{"compound": "tetragonal lutetium disilicide", "space_group": "I41/amd, tetragonal", "method": "DFT (LDA)", "remark": "doubtful: it includes the strain energy of another functional's geometry", "formation energy [eV/atom]": -0.5}
{"compound": "monoclinic Ta2PtTe6", "space_group": "C2/m, monoclinic", "system": "at 0.5 GPa", "method": "OFR2", "density of states within about 0.2 eV of the Fermi level [states/eV per atom]": 0.451}
{"compound": "Rb4KH5", "space_group": "R-3m", "method": "HSEsol", "calculated smallest direct gap [eV]": 3.823}
{"compound": "tetragonal Al5AgTi4", "space_group": "P4/mmm, tetragonal", "system": "+2.4% [001] uniaxial strain", "method": "DFT-r2SCAN", "density of states within about 0.2 eV of the Fermi level [states/eV per atom]": 0.652, "energy relative to the unstrained cell [meV/atom]": 3.131, "uniaxial stress, positive in tension [GPa]": 2.558}
{"compound": "rhombohedral ordered Mg0.25Hg0.75S", "space_group": "R3m, rhombohedral", "system": "+0.8% (0001) biaxial strain", "method": "evGW0@r2SCAN", "calculated band gap [eV]": 0.8}
{"compound": "UIr", "space_group": "P21/c", "observed": "ordered moment = 0.6 μB (for U)", "method": "optPBE-vdW", "density of states within about 0.4 eV of the Fermi level [states/eV per atom]": 2.422, "spin polarisation near the Fermi level [%]": 43.75, "largest spin moment on one atom [μB]": 1.368}
{"compound": "tetragonal TiHfN", "space_group": "P4/nmm, tetragonal", "method": "DFT-r2SCAN", "bulk modulus [GPa]": 199}
{"compound": "tetragonal Mn3Ta5", "space_group": "P4/mmm, tetragonal", "system": "+1.5% [001] uniaxial strain", "method": "DFT-r2SCAN", "mean transverse strain [%]": -0.402}